## Hf3ZrO8 (Amm2), +1% biaxial strain in the (001) plane
DFT-r2SCAN results
volume per atom: 11.3 Å³/atom

## B₅PAs₃Sb (R3m, rhombohedral), -1% biaxial strain in the (0001) plane
GFN1-xTB (tight binding) results
directional harmonic mean hole mass ⟨1/mh*⟩⁻¹: 0.221 m₀

## SnAlF5 (Immm)
optB88-vdW results
calculated direct gap Eg,dir: 4.343 eV

## C₉H₈BrNS (P1̄, triclinic)
HSE06+D3 results
remark: doubtful: the cell's symmetry or starting geometry may have kept it from a lower structure
volume per atom: 11.8 Å³/atom

## Nb₃WSi₂C₆ (P3m1, trigonal), +3% shear strain between [11-20] and [0001]
DFT-HSE06 results
calculated band gap: 0.00 eV

## cubic Mn3Ga (Fm-3m)
PBEsol+DMFT results
max. long-lived d moment (PM state): 2.232 μB
max. d-shell μ_inst: 2.769 μB

## Mg₂AlNbO₆ (Fm3̄m, cubic)
r2SCANh results
calculated direct gap Eg,dir: 3.235 eV

## Cr₂CdC (Cm, monoclinic), spins 120° spiral
DFT-r2SCAN results
remark: doubtful
net spin moment: 0.00 μB per atom

## Ba₂LaRuO₆ (P1̄, triclinic)
DFT-HSE06 results
E_form: -2.52 eV/atom

## Mg₆WO₈ (Fm3̄m, cubic)
DFT-PBEsol results
bulk modulus K: 137 GPa

## BaSiH6 (Fm-3m)
DFT-PBEsol results
remark: doubtful
directional harmonic mean hole mass ⟨1/mh*⟩⁻¹: 0.667 m₀

## C₆H₁₂N₃OP (R3m, rhombohedral)
DFT-PBEsol results
remark: doubtful: it includes the strain energy of another functional's geometry
E_form: -0.23 eV/atom

## beta-quartz silicon(IV) oxide, +1.6% uniaxial strain along [0001], other dimensions held
DFT (LDA) results
energy difference ΔE with respect to the unstrained lattice: 1.873 meV/atom
uniaxial stress (tension positive): 3.163 GPa

## ordered La₄WTe₂Se₀.₅S₀.₅ (C2/m, monoclinic)
r2SCAN+SOC results
N(E) within ~0.4 eV of EF: 0.734 states/eV per atom

## Ta3CrW2C3 (P3m1)
DFT-r2SCAN results
elastic constant C33: 512.1 GPa
elastic constant C44: 137.1 GPa
Poisson's ratio (Hill): 0.272
longitudinal sound speed in the polycrystalline material: 5.814 km/s
isotropic aggregate VS: 3.255 km/s
Debye temperature (elastic): 462.6 K

## Te2Se (P63mc), +3% uniaxial strain along [0001]
HSE06+D3 results
volume per atom: 30.9 Å³/atom

## TlFeSe₂ (C2/m, monoclinic), -3% uniaxial strain along [010]
DFT-r2SCAN results
remark: not the ground state; doubtful
cell length a: 12.07 angstrom
length of lattice vector b: 5.096 angstrom
length of lattice vector c: 7.126 angstrom
mass per unit volume: 7.152 g/cc
mean nearest-neighbour distance: 2.462 angstrom
minimum first-shell distance around Tl: 3.151 angstrom
expt.: TlFeSe2 (C2/m): a = 11.968, b = 5.48, c = 7.095 Å (powder X-ray diffraction, on the paper's own axes)

## Ta2W2Co (I4/mmm)
DFT-PBEsol results
remark: not the ground state
net spin moment: 0.14 μB per atom

## GeAs4STe6 (P-3m1)
rev-vdW-DF2 results
calculated direct gap Eg,dir: 0.354 eV

## InB2NAs2 (P3m1)
DFT-r2SCAN results
N(E) within ~0.4 eV of EF: 0.171 states/eV per atom

## InAl₂B₂Sb₄P (Imm2, orthorhombic), on the lattice of InAl2B2Sb4As
DFT-PBEsol results
directional harmonic mean hole mass ⟨1/mh*⟩⁻¹: 0.157 m₀

## B₅N₃As₂ (Cm, monoclinic), +2% biaxial strain in the (001) plane, other dimensions held
MACE-MPA-0 (machine-learned potential) results
remark: doubtful: it relaxed to a cell whose proportions differ from the given one's by over 8%
energy difference ΔE with respect to the unstrained lattice: 9.062 meV/atom
average in-plane normal stress (+ tensile, − compressive): 7.922 GPa

## ordered TiSi₀.₇₅Ge₀.₂₅ (P2/m, monoclinic), +4.5% uniaxial strain along [100]
DFT-r2SCAN results
remark: doubtful
energy difference ΔE with respect to the unstrained lattice: 9.783 meV/atom

## 3R-ScCuO₂, +4.5% biaxial strain in the (0001) plane
G0W0+BSE results
lowest direct exciton binding energy: 0.350 eV
lowest dipole-allowed exciton energy: 3.029 eV
RI at 589 nm (incl. excitons): 2.590
expt.: unstrained ScCuO2 (R-3m): exciton binding = 0.38 eV (the top of a reported range from 0.3 eV)

## Sc2ZrTiCo4 (P4/mmm), +2.4% biaxial strain in the (100) plane
DFT-r2SCAN results
remark: doubtful
volume per atom: 15.7 Å³/atom

## ordered Zn₀.₇₅Hg₀.₂₅S₀.₇₅Te₀.₁₂₅Se₀.₁₂₅ (Imm2, orthorhombic), -1.6% biaxial strain in the (001) plane
DFT-HSE06 results
calculated band gap: 1.59 eV

## Mg3Sn3Se2Te4 (C2/m), +1% uniaxial strain along [001]
DFT-HSE06 results
maximum distance from Te to its first-shell neighbors: 3.254 angstrom

## ordered Rb₀.₂₅Li₀.₇₅TaO₃ (Im3̄, cubic)
SevenNet-l3i5 (machine-learned potential) results
shear modulus (VRH average): 99.25 GPa
Young's modulus (Voigt–Reuss–Hill average): 233.5 GPa
elastic constant C11: 316.0 GPa
elastic constant C12: 22.19 GPa
elastic constant C44: 75.98 GPa
Poisson's ratio (Hill): 0.176

## ZrFeSi (P4/nmm, tetragonal)
WC results
N(E) within ~0.2 eV of EF: 0.514 states/eV per atom

## Hf2FePtSb2 (I-42d), -2.4% biaxial strain in the (001) plane
r2SCAN+rVV10 results
directional harmonic mean hole mass ⟨1/mh*⟩⁻¹: 1.390 m₀
energy difference ΔE with respect to the unstrained lattice: 21.81 meV/atom
average in-plane normal stress (+ tensile, − compressive): -7.622 GPa

## Li₈Cu (I4/mmm, tetragonal), +2% biaxial strain in the (100) plane
DFT (LDA) results
calculated band gap: 0.00 eV

## Pt₂PbGa₂ (P6₃/mmc, hexagonal)
DFT-PBEsol results
remark: without LO-TO splitting
highest Γ-point phonon frequency: 192 1/cm